DFT results

1. Na2Zn2CS (P4mm): LDA average volume per atom 15.4 Å³/atom
2. PbCd2S3 (No. 9), -1.2% uniaxial strain along [010]: GGA-PBEsol average volume per atom 27.2 Å³/atom
3. TiVP4O14 (No. 1): PET-OMat-S (machine-learned potential) average volume per atom 13.4 Å³/atom
4. Pd4GeTi (P-6m2), at 9 GPa: AM05 average volume per atom 14.0 Å³/atom
5. PdCd7 (No. 25): GGA-PBEsol average volume per atom 19.3 Å³/atom
6. CuSbPCl (No. 156): PBE+D3(BJ) average volume per atom 20.4 Å³/atom
7. HfGe (No. 164): LDA average volume per atom 19.2 Å³/atom
8. Ti4CN3 (No. 221), at 7.5 GPa: r²SCAN average volume per atom 9.4 Å³/atom
9. LiPdIn2 (Fm-3m): GGA-PBEsol average volume per atom 17.2 Å³/atom
10. In2MnSnTe4 (No. 121), +0.8% biaxial strain in the (001) plane: MACE-MPA-0 (machine-learned potential) average volume per atom 33.2 Å³/atom
11. CsSnF3 (No. 221): GGA-PBEsol average volume per atom 20.9 Å³/atom [lab value: CsSnF3 (P21/c): volume = 22.72 Å³/atom (296 K, diffraction)]
12. TaWRu2 (No. 47): GGA-PBEsol average volume per atom 15.1 Å³/atom
13. BaAl2ZrO6 (No. 11), at 1.5 GPa: rigid-ion Morse (force field) average volume per atom 13.1 Å³/atom
14. TiNb2TaC4 (No. 10): PET-MAD-S 1.6 (machine-learned potential) average volume per atom 11.0 Å³/atom
15. Y2ScInN4 (No. 8), -1% biaxial strain in the (001) plane: GGA-PBEsol average volume per atom 13.0 Å³/atom
16. Cs2NaYCl6 (No. 225): GGA-PBE average volume per atom 32.3 Å³/atom [lab value: volume = 30.97 Å³/atom (diffraction)]